Ga$_2$AlAsSe$_3$ [Cm, #8] | GGA-PBEsol | computed direct band gap 0.495 eV
MgHgZn$_2$S$_4$(11$\bar{2}$0) surface [R3m, #160], slab thickness = 7.8 Å | HSEsol | computed direct band gap 2.834 eV
Mo$_2$S$_3$Te [C2/m, #12] | HSE06+D3 | computed direct band gap 1.829 eV
HgZn$_4$S$_3$Te$_2$(010) surface [Cm, #8], slab thickness = 8.1 Å | HISS | computed direct band gap 2.985 eV
GeAs2Te4 [R-3m], sheet, 1 layer | HISS | computed direct band gap 0.936 eV | hole effective mass m$_h$* harmonically averaged over directions 0.143 m0
K$_4$AgCl$_5$(100) surface [I4, #79], slab thickness = 14.3 Å | sX-LDA | computed direct band gap 4.658 eV
Ag$_2$AuVS$_4$(100) surface [I$\bar{4}$2m, #121], slab thickness = 13.8 Å | HSEsol+SOC | computed direct band gap 0.636 eV
GeSi$_6$C(11$\bar{2}$0) surface [R3m, #160], slab thickness = 9.2 Å | HSE (remark: doubtful) | computed direct band gap 0.460 eV
Ag$_2$HgI$_4$(101) surface [I$\bar{4}$2m, #121], slab thickness = 22.6 Å | HSE12s | computed direct band gap 2.574 eV [observed: Ag2HgI4 (I-4): band gap = 2.45 eV (nanostructure, diffuse reflectance)]
MoSSe [R3m], sheet, 1 layer | HISS | computed direct band gap 2.202 eV | hole effective mass m$_h$* harmonically averaged over directions 0.500 m0
Ga$_5$As$_2$Sb$_3$(100) surface [I$\bar{4}$m2, #119], slab thickness = 8.4 Å | r²SCAN | computed direct band gap 0.745 eV
ThSe$_2$Cl$_2$ [C2/m, #12], free-standing 2D crystal, 2-layer stack | vdW-DF-cx | computed direct band gap 1.522 eV
Sr$_2$Sb$_2$Te(101) surface [I4/mmm, #139], slab thickness = 8.3 Å | r²SCAN | computed direct band gap 0.340 eV
Ta$_2$SnO$_6$ [C2/m, #12] | HISS+SOC | computed direct band gap 4.277 eV
Hf3ZrS2Se6 [Pm], sheet, 2 layers | HISS | computed direct band gap 1.635 eV | hole effective mass m$_h$* harmonically averaged over directions 0.213 m0
K2AgAuS2 [C2/m] | HSE03 | computed direct band gap 3.130 eV
CsBH4, (001) film, about 14 Å thick (on the ordered crystal's own axes) | GGA-PBEsol | computed direct band gap 5.314 eV
BeTlSbCl6 [P3] | HSE12s | computed direct band gap 4.754 eV | hole effective mass m$_h$* harmonically averaged over directions 1.890 m0
PbCd$_2$SeTe$_2$(010) surface [Cm, #8], slab thickness = 11.3 Å | HSE | computed direct band gap 2.056 eV
CaWO$_4$(101) surface [I4$_1$/a, #88], slab thickness = 9.5 Å | HSE | computed direct band gap 5.798 eV
HfZrTi2S8 [C2/m], sheet, 2 layers | HSE06+D3 | computed direct band gap 1.221 eV
UO$_3$(100) surface [P2$_1$2$_1$2$_1$, #19], slab thickness = 5.2 Å | HLE16 | computed direct band gap 1.571 eV [observed: bulk UO3 (P21): band gap = 2.17 eV (experimental value quoted from Idriss)]
Cd2SnS2Se [P3m1], (11-20) surface, 4.0 Å film | r²SCAN | computed direct band gap 2.522 eV
ZrSn$_4$S$_{10}$ [C2/m, #12], free-standing 2D crystal, 2-layer stack | HISS | computed direct band gap 2.550 eV | hole effective mass m$_h$* harmonically averaged over directions 0.427 m0